Simulation summary

According to PBE+D3(BJ), hexagonal close-packed Zn (+2% uniaxial strain along [0001]) has a mean density of states in a window of roughly ±0.2 eV centred on E_F of 0.188 states/eV per atom and a uniaxial normal stress (compression negative) of 2.915 GPa.
At the MACE-MPA-0 (machine-learned potential) level, trigonal Hf5NbC4 [P-3m1, #164] (remark: without LO-TO splitting) shows a highest Γ-point phonon frequency of 591 1/cm.
According to PBE+D3, In3GaP2As2 [Pm] (remark: doubtful: it includes the strain energy of another functional's geometry) has a formation enthalpy of -0.26 eV/atom.
At the GFN1-xTB (tight binding) level, GaAl3As4 [Amm2] (+3% uniaxial strain along [100], other dimensions held) shows an E_strain of 6.313 meV atom⁻¹ and a uniaxial normal stress (compression negative) of 2.912 GPa.
According to LDA, Ag2In2Si [Cm] has a V/N of 19.2 Å3/atom.
According to SevenNet-0 (machine-learned potential), CdSnO3 [Cm] (remark: without LO-TO splitting) has a highest Γ-point phonon frequency of 607 1/cm.
At the r2SCAN+rVV10 level, trigonal PbSi3C3Sn [P3m1, #156] (remark: doubtful) shows a mean density of states in a window of roughly ±0.4 eV centred on E_F of 0.188 states/eV per atom.
According to rSCAN, tetragonal LaTiO2S [P4/mmm, #123] (remark: doubtful: it includes the strain energy of another functional's geometry) has a formation enthalpy of -2.78 eV/atom.
At the PET-OMat-S (machine-learned potential) level, orthorhombic Tl2Ga2SeTe3 [Pma2, #28] shows a V/N of 31.4 Å3/atom.
According to WC, paramelaconite (Cu4O3) (-4.5% biaxial strain in the (001) plane, other dimensions held) has a net magnetization of 0.09 μB/atom.
According to PBE, monoclinic FeNiS4 [P2/m, #10] (-1% uniaxial strain along [100]) has a mean density of states in a window of roughly ±0.2 eV centred on E_F of 0.566 states/eV per atom.
According to PBEsol, monoclinic GeSiO4 [P21/c, #14] (+2% uniaxial strain along [001]) has a V/N of 8.8 Å3/atom.
According to PBE+D3(BJ), W2SeTe3 [P-3m1] has a V/N of 23.1 Å3/atom.
At the PBE level, ilmenite MgTiO3 (+2% biaxial strain in the (0001) plane) shows a cell parameter a of 5.198 Å, a c-axis lattice parameter of 13.85 Å, a crystallographic density D_x of 3.694 g/cm^3, a mean NN distance of 1.931 Å, a d_min(Ti–first shell) of 1.890 Å and a maximum first-shell Ti–neighbour separation r_max of 1.890 Å. Experiment gives unstrained MgTiO3 (R-3) a density of 3.91 g/cm³ (298 K). Experiment gives unstrained MgTiO3 (ilmenite, R-3) a = 5.054, c = 13.898 Å (ceramic, hexagonal setting, X-ray diffraction).
According to PBEsol, tetragonal K2SbNbO6 [P4/mmm, #123] (-2.4% biaxial strain in the (001) plane) has a V/N of 12.1 Å3/atom.
At the GW (G0W0 from PBE) level, wurtzite ZnSe shows a theoretical electronic band gap of 2.38 eV. In the lab, ZnSe (P63mc) shows a band gap of 2.79 eV (single crystal, 295 K, photoconductivity maximum).
At the PBE level, stannite Cu2ZnSnSe4 (+1.6% uniaxial strain along [100]) shows an E_strain of 0.750 meV atom⁻¹ and a uniaxial normal stress (compression negative) of 0.660 GPa.
At the LDA level, Rb3BrI2 [P4/mmm] (on the lattice of Cs3BrI2) shows a frequency of the lowest Γ-point optical mode (negative values denote imaginary frequencies) of 19.62 1/cm.
According to r2SCAN, trigonal GeBiSb3Te7 [P3m1, #156] (remark: doubtful: it includes the strain energy of another functional's geometry) has a formation enthalpy of -0.12 eV/atom.
At the PBE+rVV10L level, tetragonal Fe6PtGa [P4/mmm, #123] shows a theoretical electronic band gap of 0.00 eV.
At the LDA level, monoclinic In3GaSb4 [Pm, #6] shows a formation enthalpy of -0.10 eV/atom.
At the HSE06@PBE level, Na2TaNbO6 [P4/m] shows a theoretical electronic band gap of 3.83 eV.
At the LDA level, trigonal WVSe2Te2 [P3m1, #156] (on the lattice of WMoSe2Te2) shows a net magnetization of 0.11 μB/atom.
At the r2SCAN+D3(BJ) level, orthorhombic GeSi3O8 [Immm, #71] (-4.5% uniaxial strain along [010]) shows a theoretical electronic band gap of 4.75 eV.